Simulation summary

Compound, Symmetry, Case, measured, Functional, Result
GaNi2Ti, P4/mmm, (001)-plane biaxial strain: +0.8%, -, DFT-r2SCAN, "density of states within about 0.2 eV of the Fermi level 0.753 states/eV per atom; mean Fermi velocity 2.718 10⁵ m/s; energy relative to the unstrained cell 1.104 meV/atom; mean in-plane stress, positive in tension 1.836 GPa"
Mo2NbS3Se3, P3m1, -, -, RPA@r2SCAN, energy of formation -0.93 eV per atom
Rh3W, P6_3/mmc, -, volume 14.00 Å³/atom (diffraction), DFT-PBEsol, volume 13.9 Å³ per atom
MgCu5S5Se, P3m1, -0.75% biaxial strain in the (0001) plane, -, MACE-MPA-0 (machine-learned potential), volume 19.2 Å³ per atom